DFT results

Formula; Symmetry; System; experiment; Functional; Remark; Result
cubic ScN; -; -3.6% uniaxial strain along [110]; -; GGA-PBEsol; -; "average DOS within approximately ±0.2 eV of the Fermi level 0.034 states/eV per atom; E(ε) − E(0) 19.22 meV/atom; σ (uniaxial, tension positive) -15.65 GPa"
anti-K2NiF4-type Ca4As2O; -; -; -; HSE06@PBE; -; theoretical band gap 2.09 eV
Ge2HfN4; Pm, no. 6; +1.5% biaxial strain in the (010) plane; -; HSE06@PBE; -; theoretical minimum direct energy gap 2.641 eV
Al2AsSb; R3m, no. 160; -; -; DFT-LDA; -; "elastic stiffness coefficient c13 34.57 GPa; elastic stiffness coefficient c33 125.0 GPa; elastic stiffness coefficient c44 29.94 GPa"
Ga2CS; R3m, no. 160; -; -; rev-vdW-DF2; doubtful: it includes the strain energy of another functional's geometry; formation energy per atom -0.11 eV atom⁻¹
GeBi2Te4; R-3m, no. 166; -; density 7.54 g/cm³ (hexagonal, experimental density), a = 4.328, c = 41.358 Å (powder XRD); rev-vdW-DF2; -; "density 7.542 g/cc; mean nearest-neighbour distance 3.044 Å; unit-cell parameter a 4.348 Å; c 40.38 Å; average of the 6 shortest interatomic distances from the Te site 3.165 Å"
SnSi3CGe3; Cm, no. 8; -0.75% uniaxial strain along [010]; -; GGA-PBEsol; -; theoretical band gap 0.00 eV
CaLaAlO4; I4mm; -; -; GGA-PBEsol; -; bulk modulus B_0 168 GPa
Al8Mn4Zr; I4/mmm, no. 139; at 6 GPa; -; r²SCAN; -; theoretical band gap 0.00 eV
WZ GaAs; -; +3.6% uniaxial strain along [11-20]; -; PET-OMAD-S (machine-learned potential); -; "E(ε) − E(0) 8.213 meV/atom; σ (uniaxial, tension positive) 3.183 GPa"
Mn2Se3; R-3, no. 148; -; -; revTPSS; -; magnetic moment 0.00 Bohr magnetons per atom
MnNiGeSn; F-43m, no. 216; -; -; PET-OMat-S (machine-learned potential); -; wavenumber of the lowest-lying optical phonon at the Brillouin zone centre (negative if imaginary) 64.39 cm^-1
ScKO2; R-3m, no. 166; -1.5% uniaxial strain along [1-100]; -; PET-MAD-S 1.6 (machine-learned potential); -; average volume per atom 13.6 Å3/atom
V4HfC2N3; R3m, no. 160; at 8 GPa; -; PET-MAD-S 1.6 (machine-learned potential); -; average volume per atom 9.1 Å3/atom
LiBr; -; isolated sheet, +0.8% biaxial strain in its plane; -; HSE06@PBE; -; theoretical minimum direct energy gap 6.508 eV
rock-salt CdTe; Fm-3m; -; -; SevenNet-0 (machine-learned potential); -; energy relative to zinc blende 172.2 meV/atom